DFT results

Cs₃RhO₃ (#2) by r²SCAN (remark: the magnetic order is undecided) => highest magnetic moment on any atom 0.98 Bohr magnetons, magnetization 0.14 T, energy gain of the FM state over the most stable alternative spin configuration 0.2 meV per magnetic atom
BiCrOS₂ (#62) by PBE => formation energy per atom -0.84 eV per atom
TiFeCoSi (F-43m) by PBE => highest magnetic moment on any atom 0.61 Bohr magnetons, magnetization 0.25 T, spin polarization ratio at the Fermi energy (absolute value) 100 %, energy gain of the FM state over the most stable alternative spin configuration 5 meV per magnetic atom; vs lab value: saturation moment per atom 0.3108 μB (magnetometry)
Cs2BiCuBr6 (Fm-3m), no spin by r²SCAN => volumetric mass density 5.01 g/cm3, energy of cohesion 2.82 eV per atom
Li₂SiO₃ (dilithium metasilicate) (#39) by r²SCAN => incompressibility 87 GPa
K2NiSn3As4 (P-3m1) by r²SCAN => magnetic moment per atom 0.00 Bohr magnetons per atom
EuHgBi₂ (#139) by r2SCAN+rVV10 => average volume per atom 28.5 Å^3/atom
Li₂CdO₂ (#164) by r2SCAN+rVV10 => magnetic moment per atom 0.00 Bohr magnetons per atom
Rb(HF)F·H₂O (#7) by r²SCAN => average volume per atom 12.0 Å^3/atom
Cs2LiLaH6 (Fm-3m) by r²SCAN => volumetric mass density 3.57 g/cm3, energy relative to competing phases 169 meV/atom, energy of cohesion 2.39 eV per atom
KAcTe₂ (#194) by PBEsol => formation energy per atom -1.40 eV per atom
V₂C (vanadium hemicarbide) (#164) by r2SCAN+rVV10 => volumetric mass density 5.90 g/cm3, energy relative to competing phases 11 meV/atom, energy of cohesion 6.44 eV per atom, density of states at the Fermi level 0.35 per eV per atom; vs lab value: density 5.75 g/cm³ (Mo2C type, x-ray)
Rb₄BiSnI₃ (#160) by r2SCAN+rVV10 => average volume per atom 44.7 Å^3/atom
SrCu2S2 (C2/m) by HSE06 => calculated Eg 1.70 eV
Fe₃Cr₃O₈ (#166) by r2SCAN+U => highest magnetic moment on any atom 3.73 Bohr magnetons, magnetization 0.31 T, energy gain of the FM state over the most stable alternative spin configuration -93 meV per magnetic atom
YbLu2Te4 (C2/m) by r2SCAN+rVV10 => volumetric mass density 7.46 g/cm3, energy relative to competing phases 18 meV/atom, energy of cohesion 4.68 eV per atom, density of states at the Fermi level 0.24 per eV per atom
Mg₃Ge₂H₆Cl₈ (#147) by r2SCAN+rVV10 => formation energy per atom -1.16 eV per atom
LaCuZn₂ (#63) by PBE => shear modulus 24 GPa, elastic modulus 65 GPa
Pb₃Al₃SbSi₂O₁₄ (#150) by r2SCAN+rVV10 => volumetric mass density 6.19 g/cm3, energy relative to competing phases -1 meV/atom, energy of cohesion 5.70 eV per atom
SrAlF₅ (strontium pentafluoroaluminate) (#4) by r²SCAN => magnetic moment per atom 0.00 Bohr magnetons per atom
NaGdF4 (P3) by PBE => magnetic moment per atom 0.39 Bohr magnetons per atom
MgNiPtO₄ (#74) by HSE06 => average volume per atom 10.9 Å^3/atom
YHfZr₂N₄ (#160) by r²SCAN => formation energy per atom -1.95 eV per atom
quartz-type boron orthophosphate by the RPA on formation and cohesion (on PBEsol's orbitals) => ACFDT-RPA formation energy -2.39 eV per atom, E_coh (RPA) 5.47 eV per atom
Ra₂PbCoO₆ (#139) by r2SCAN+U => magnetic moment per atom 0.00 Bohr magnetons per atom
NdMnCuGe₂ (#131) by r²SCAN (remark: 4f moments left out) => highest magnetic moment on any atom 3.58 Bohr magnetons, magnetization 0.47 T, spin polarization ratio at the Fermi energy (absolute value) 29 %, energy gain of the FM state over the most stable alternative spin configuration 57.7 meV per magnetic atom
La₂CBr₂ (#164), compare: mixture by PBE => volume per atom (PBE) 31.28 Å^3/atom, GGA-PBE formation energy E_form -1.174 eV per atom
La₂AcS₄ (#122) by r²SCAN => formation energy per atom -2.46 eV per atom
B-ditantalum pentoxide (#15) by r²SCAN => average volume per atom 12.0 Å^3/atom; vs lab value: Ta2O5 (Pmmm): volume 12.73 Å³/atom (diffraction)
tetragonal bismuth cobaltate by r2SCAN+U+rVV10 => average volume per atom 12.9 Å^3/atom
KCo₂F₇ (#14) by r²SCAN => average volume per atom 13.9 Å^3/atom
La₅Tl₂PbN (#140) by PBE => average volume per atom 31.5 Å^3/atom